First-principles data

V2MnBr6 in C2/m, monoclinic was studied in TASK (remark: not the ground state), where its largest atomic spin magnetic moment equals 4.551 Bohr magnetons. Within r2SCAN, the As_O defect (3-fold site) in M-yttrium orthotantalate in C2/c, monoclinic (1 of 16 replaced) (remark: doubtful: differences from other cells or methods may come from unequal k-meshes, smearings or other settings) is found to have a largest atomic spin magnetic moment of 0.323 Bohr magnetons. When La2ZnIrO6 (P21/c) is measured, the ordered moment is 0.87 μB (monoclinic double perovskite, for Ir, 1.8 K, neutron powder diffraction). Within r2SCAN, double perovskite La2ZnIrO6 is found to have a largest atomic spin magnetic moment of 0.533 Bohr magnetons. Within r2SCAN, the Li_i× defect in CsAgPbF6 in P312, trigonal (cell size N_atoms = 27) is found to have a largest atomic spin magnetic moment of 0.196 Bohr magnetons.